A (001) thin film of KI (about 10 Å thick, with Na for the outermost K) was studied in HSE06, where its ionization energy equals 6.84 eV.
ZrLi (space group P4/nmm, tetragonal) was studied in PBEsol, where its lattice constant a equals 3.017 Å, its lattice constant c equals 9.190 Å, its density equals 3.898 g/cm³, its mean distance to the nearest neighbour equals 3.007 Å and its shortest distance between two atoms equals 2.998 Å.
Within LDA, the hcp Cu (0001) surface (8.3 Å film) is found to have a work function of 5.25 eV. In the lab, Cu (Fm-3m) shows a work function of 4.65 eV (clean metal electrode).
the Ti₂HfCN₂ (101̄0) surface (space group P3̄m1, trigonal) (5.4 Å film) was studied in r2SCAN, where its mean distance to the nearest neighbour equals 1.966 Å, its distance between the film's outermost nuclei equals 4.103 Å and its shortest distance between two atoms equals 1.933 Å.
The (11-20) surface of CuPt-ordered Ga2PAs (space group R3m) (8.0 Å film) was studied in HSE06@PBE, where its calculated band gap equals 1.82 eV. Measurements on bulk Ga2PAs (alloy, F-43m) find a band gap of 2.0 eV (300 K).
In2GaAl2Sb5 (space group Cm) was studied in r2SCAN, where its formation energy equals -0.24 eV per atom.
A (100) thin film of LaGaO₃ (about 8 Å thick, with S for the outermost O) was studied in PBEsol+D3(BJ), where its calculated smallest direct gap equals 1.565 eV.
Si5CGe4 (space group Imm2) was studied in PET-OMat-S (machine-learned potential), where its volume equals 19.0 Å³ per atom.